compound  symmetry  system  theory  remark  result  experimental value
Li1 N3 Na2 O6  Cm  V_O× (site 1 of 2), supercell size: 24 atoms  DFT (PBEsol)  doubtful  largest spin moment on one atom 0.867 μB  -
zinc germanium diarsenide (ZnGeAs2)  -  film with its surfaces parallel to the (110) planes, with a thickness of about 8 Å  hybrid DFT (HSE06)  -  ionization potential 5.28 eV  -
rock salt tin monocarbide  -  -  DFT (PBE)  doubtful  density of states within about 0.4 eV of the Fermi level 0.365 states/eV per atom  -
hexagonal gallium monosulfide  -  two-dimensional crystal, layer count 4  PBE+D3(BJ)  -  electron affinity 4.01 eV  -
Ge1 S4 Sc2  I-4m2  -  MACE-MPA-0 (machine-learned potential)  -  volume 20.9 Å³/atom  -
iron rhodium (FeRh)  -  film with its surfaces parallel to the (110) planes, approximately 10 Å thick, with Mn on the outermost Fe sites  revPBE  -  work function 4.43 eV  -
TiO2  Pnma  N substituting for O (2-fold site), 6.25% N  DFT (PBEsol)  doubtful  largest spin moment on one atom 0.509 μB  -
HgIn2  I4/mmm  (100) surface, 5.1 Å film  DFT (PBEsol)  -  work function 4.02 eV  -
Al2 P1 Sb1  Cm  -  DFT (PBE)  -  formation energy -0.35 eV/atom  -
ZrTiC2  Pmmn  -  PET-OMAD-S (machine-learned potential)  -  formation energy -0.87 eV/atom  -
L11 NiCu (10-10) surface  -  slab thickness = 5.8 Å  WC  -  magnetic moment 0.23 μB/atom  -
indium monoantimonide (InSb)  -  film with its surfaces parallel to the (100) planes, approximately 8 Å thick, with Bi on the outermost Sb sites  DFT (PBEsol)  -  work function 4.38 eV  -
NiAs-type chromium monoantimonide (10-10) surface  P63/mmc  slab thickness = 6.8 Å  r2SCAN+rVV10  doubtful: it includes the strain energy of another functional's geometry  surface energy 1.15 J/m2  -
molybdenum(IV) telluride (MoTe2)  P21/m  two-dimensional crystal, layer count 2  r2SCAN+D3(BJ)  -  mean distance to the nearest neighbour 2.733 Å; height between the outermost atoms 11.19 Å; mean spacing of the layers 7.093 Å  -
antifluorite dimagnesium germanide (311) surface  -  slab thickness = 17.3 Å  PET-OMat-S (machine-learned potential)  -  surface energy 1.03 J/m2  -
TiSiO4  Pnc2  -  DFT (PBE)  -  lattice constant a 4.759 Å; lattice constant b 4.402 Å; lattice constant c 5.224 Å  -
Ga2 In1 N3 (010) surface  Cm  slab thickness = 10.0 Å  DFT (PBE)  -  theoretical smallest direct gap 0.893 eV  -
Hf1 O6 Ta2  P-3m1  -  DFT (PBEsol)  -  formation energy -2.85 eV/atom  -
FeB-type TiSi  Pnma  (001) surface, 5.0 Å film  DFT (LDA)  -  density of states within about 0.2 eV of the Fermi level 1.255 states/eV per atom  -
chalcopyrite zinc tin antimonide (110) surface  -  slab thickness = 4.4 Å  AM05  -  theoretical smallest direct gap 0.826 eV  bulk ZnSnSb2 (I-42d): band gap 0.4 eV
In1 Sb1 Te3  R3m  two-dimensional crystal, layer count 2  optB88-vdW  -  cleavage energy 0.40 J/m2  -
WTe2  Pmn21  sheet, 3 layers  DFT (LDA)  doubtful: the result may have an error that comes from the set-up or the analysis  work function 4.66 eV  WTe2 (Pmn21): work function 4.9 eV ((001) face, laser ARPES)
MgF2  Pa-3  (001) surface, 10.0 Å film  DFT (PBE)  -  electron affinity 2.78 eV  -
Cd1 Mg2 O4 Zn1  Pmm2  V_Zn×, 32 atoms per supercell, pure elements as reference  SevenNet-l3i5+D3(BJ) (machine-learned potential)  -  formation energy 3.64 eV  -